[r²SCAN] In2AlAs3 (space group I-4m2): net magnetic moment = 0.0 μB per atom
[r2SCAN+U] O12 V5 (space group No. 14): density = 2.97 g/cm³, energy above competing phases = 28 meV/atom
[r²SCAN] CaPtIn2 (space group Cmcm), (170) surface: surface energy = 0.9 J/m²
[r²SCAN] P1 Sb1 Zr2 (space group No. 194): net magnetic moment = 0.0 μB per atom
[r²SCAN] (0 1 0) Na1 O4 Rb1 Zn3 surface (space group No. 8): surface energy = 0.8 J/m²
[r2SCAN+rVV10] scandium(III) selenide (space group No. 70): volume = 24 Å³ per atom
[r²SCAN] FePSe (space group P21/c): volume = 15 Å³ per atom
[r2SCAN+U] double perovskite barium manganese tungstate: net magnetic moment = 0.0 μB per atom
[r²SCAN] Mn3B2 (space group P4/mbm): formation energy = -0.3 eV per atom
[r²SCAN] Ba2 H2 O3 (space group No. 12): bulk modulus = 58 GPa
[r²SCAN] hexagonal Mn₃Ga: growth of the moments for 1% more volume = 0.66 %
[r²SCAN] Ni2 O6 Sb1 Sc1 (space group No. 146): density = 5.84 g/cm³, energy above competing phases = -3 meV/atom, cohesive energy = 5.30 eV/atom
[HSE06] HP-bismuth oxide: calculated least direct gap = 2.58 eV [measured: Bi2O3 (β, tetragonal, P-421c): band gap 2.58 eV]
[HSE06+D3] P4O7Se (space group P-1): formation energy = -1.6 eV per atom
[r2SCAN+U] Li3Zn3Ti6O16 (space group P21): volume = 11 Å³ per atom
[HSE06] La1 Mn1 O6 Sb1 Sr1 (space group No. 4): calculated least direct gap = 3.04 eV
[r²SCAN] K2Ti(OH)6 (space group R-3): shear modulus = 20 GPa, Young's modulus = 51 GPa
[r²SCAN] (0 1 1) N2 Ta1 Y1 surface (space group No. 62): surface energy = 1.9 J/m²
[r²SCAN] Ag2 Ge1 In2 S6 (space group No. 9): net magnetic moment = 0.0 μB per atom
[r²SCAN] Ir3 Zr5 (space group No. 193): net magnetic moment = 0.0 μB per atom
[r²SCAN] (1 0 1) Al5 Ni2 Zr1 surface (space group No. 139), spin-restricted: surface energy = 1.8 J/m²
[r2SCAN+U] Li4Ni3O3F4 (space group I4/mmm): gain of a spin spiral over the lowest collinear order = 0.0 meV per magnetic atom, angle from collinear of the spiral's nearest spins that turn = 0.00 °, twist of the spin spiral = 0 ° per nm
[r²SCAN] lithium nickel oxide (space group No. 12): formation energy = -1.6 eV per atom [measured: LiNiO2 (R-3m): formation enthalpy -593.2 kJ/mol (powder, 298 K, high-temperature oxide melt drop solution calorimetry)]
[PBEsol+DMFT at 600 K] wolframite-type manganese molybdate (space group No. 13): magnetic ions' share of the states at the poorer edge of the gap by DMFT, taken as 0 if there is no gap or a wide band sets it = 2 %
[HSE06, with r2SCAN's spin-orbit correction] half-Heusler ZrIrAs: calculated band gap in the cell = 0.87 eV
[r²SCAN] GdMg5Sb4 (space group P-3m1): net magnetic moment = 0.7 μB per atom
[r²SCAN] MgTi5Ga3 (space group P63/mcm): bulk modulus = 115 GPa
[r2SCANh] Ag1 F6 Pb1 (space group No. 2): net magnetic moment = 0.0 μB per atom
[HSE06] calcite-type vanadium borate: calculated band gap = 2.8 eV
[the RPA on formation and cohesion (on r2SCAN's orbitals)] AlB2-type yttrium diboride: formation energy by the RPA = -0.65 eV per atom, cohesive energy by the RPA = 5.81 eV per atom
[r²SCAN] bismuth scandate (space group No. 161): bulk modulus = 84 GPa
[r²SCAN] YCr2Si2C (space group P4/mmm): bulk modulus = 154 GPa